DFT results

## monoclinic CsHSe (#6)
LDA+SOC results
calculated electronic band gap: 2.14 eV

## rhombohedral SiCl3 (#148), P = 2 GPa
RS-DDH results
calculated electronic band gap: 7.70 eV

## monoclinic HfZrPt2Se4Te4 (#12)
hybrid DFT (HSE06) results
remark: doubtful: it includes the strain energy of another functional's geometry
mixing enthalpy with respect to P-3m1 HfPtSe2Te2 and P-3m1 ZrPtSe2Te2: 0.306 meV per atom

## monoclinic AsSBr (#11)
MACE-MPA-0+D3(BJ) (machine-learned potential) results
B0: 23 GPa

## monoclinic Pd3Pt3Ag2 (#12)
PET-MAD-S 1.6 (machine-learned potential) results
Voigt–Reuss–Hill shear modulus: 51.77 GPa
aggregate Young's modulus Y (VRH): 141.4 GPa
ω_max(Γ) of the simulation cell: 217.3 cm⁻¹
mixing enthalpy with respect to Cmmm Pd3Ag and Cmmm Pt3Ag: -12.45 meV per atom
Poisson's ratio (Voigt–Reuss–Hill average): 0.365
aggregate compressional wave velocity VP: 4.041 km/s

## L12 TiPt3 (Pm-3m), +2% uniaxial strain along [111]
PET-OMat-S (machine-learned potential) results
strain energy: 6.034 meV per atom
applied uniaxial stress (σ > 0 for tension): 6.207 GPa

## tetragonal magnesium gallium selenide (MgGa2Se4) (#111)
hybrid DFT (HSE06) results
calculated lowest direct band-gap energy E_dir: 2.237 eV
measured: MgGa2Se4 (defect chalcopyrite-like, tetragonal, I-4): band gap = 2.96 eV (powder, 300 K, UV-Vis-NIR diffuse reflectance)

## monoclinic HfSc2Cu3Al6 (#12)
PET-MAD-S 1.6 (machine-learned potential) results
cell volume per atom: 15.9 Å³/atom